First-principles data

1. Zr$_{2}$GeTe (space group P6$_{3}$/mmc): r²SCAN ρ 6.99 g/cc, energy above the lowest-energy combination of other phases -22 meV/atom, cohesion energy 5.39 eV atom⁻¹, DOS at E$_{F}$ 0.29 per eV per atom
2. Fe₂HoB₂ (space group I4/mmm): r²SCAN (remark: 4f moments left out; the magnetic order is undecided) largest atom-resolved magnetic moment 1.78 μB, J$_{s}$ 0.63 T, magnitude of the spin polarisation P at the Fermi energy 23 %, ferromagnetic stabilization energy relative to the lowest competing magnetic order 5 meV per magnetic atom
3. Ca4OF6 (space group P42/nmc), temperature: 300, mass of: Ca, mass: 137.3: Boltzmann equation in r2SCAN, with Ca's mass set to 137.3 wave-like tunneling fraction of the lattice thermal conductivity at 300 K from the Boltzmann transport equation in r2SCAN with the mass of one element altered 9.84 %, relative weight of four-phonon processes in the scattering of heat-conducting phonons at 300 K after changing the mass of one atomic species (r2SCAN Boltzmann transport) 6.9 %, Λ$_{50}$ at 300 K (phonon BTE, r2SCAN, mass of one element changed) 39.9 nm, κ$_{ph}$,a (300 K, r2SCAN BTE, modified mass for one atomic species) 4.51 W/mK, phonon thermal conductivity along the b axis at T = 300 K from r²SCAN Boltzmann transport calculations with the mass of one atomic species modified 4.51 W/mK, κ$_{ph}$ ∥ c (300 K, phonon BTE, DFT-r2SCAN, modified mass for one element) 4.35 W/mK
4. calcium diantimonide (CaSb$_{2}$) (space group C2/m): r2SCAN, intrinsic part, bands filled at 300 K r²SCAN intrinsic SHC for a spin current polarized along its flow direction 113 ħ/e S/cm, spin Hall conductivity (r2SCAN) 23 ħ/e S/cm
5. ZrCuSiAs-type LaZnAsO (space group P4/nmm): r2SCANh, of the electrons alone, at long wavelengths optical birefringence 0.381, optical index n 2.878
6. PbTi$_{3}$O$_{7}$ (space group P2$_{1}$/m), gap: G0W0, wavelength: 532, pitch: 239, height: 266: r2SCAN with the gap of G0W0@r2SCAN, with independent particles n (film, λ = 532 nm) 2.36, k$_{film}$(532 nm) 0.00
7. SrGa2O4 (space group P21/m): Boltzmann equation in r2SCAN relative coherence contribution to the lattice thermal conductivity at 300 K (BTE, r2SCAN) 5.04 %, ratio of maximum to minimum directional lattice thermal conductivity at 300 K from the Boltzmann transport equation with the r2SCAN functional 1.62, lattice thermal conductivity along the least conductive direction at 300 K (r2SCAN) 6.69 W/mK, mean fractional phonon linewidth at T = 300 K from r²SCAN Boltzmann transport calculations 2.25 %, direction-averaged lattice contribution to the thermal conductivity at 300 K from Boltzmann transport theory at the r2SCAN level 8.77 W/mK
8. zincblende gallium monoarsenide (space group F-43m): MPB, on r2SCAN+rVV10 with the gap of HSE06 shortest wavelength with anomalous dispersion in a waveguide 981 nm
9. Zr$_{2}$Ga$_{3}$ (space group Fdd2): r²SCAN average volume per atom 17.9 A^3/atom; vs experiment: volume 17.85 Å³/atom (diffraction)
10. Mn5Ga (space group Cmmm): r2SCAN, with independent particles k$_{film}$(248 nm) 2.79, n (film, λ = 248 nm) 2.04
11. chalcopyrite CaGeN$_{2}$: r2SCANh calculated minimum direct band gap 4.09 eV, ρ 4.47 g/cc, energy above the lowest-energy combination of other phases 9 meV/atom
12. Ca$_{2}$ScPt$_{7}$P$_{3}$ (space group I-4m2): the bands' velocities (r2SCAN, with PBEsol's spin-orbit correction) plasma frequency ω$_{p}$ (r²SCAN, with any spin-orbit correction) 2.42 eV